Calculated properties

PET-OMat-S (machine-learned potential) predicts that HfTaCr2C4 (hafnium tantalum chromium carbide) (space group R-3m) has a volume of 10.3 Å³ per atom.
EAM (force field) gives the Co-Ni-Cu compound CoNiCu3 (space group Cm) a volume of 11.5 Å³ per atom.
DFT (PBEsol) predicts that davemaoite (CaSiO3) (space group Pm-3m) has a volume of 9.1 Å³ per atom. When CaSiO3 (P-1) is measured, the volume is 13.23 Å³/atom (diffraction).
DFT-LDA gives AuAgCl6 (gold silver chloride) (space group P312) a volume of 21.5 Å³ per atom.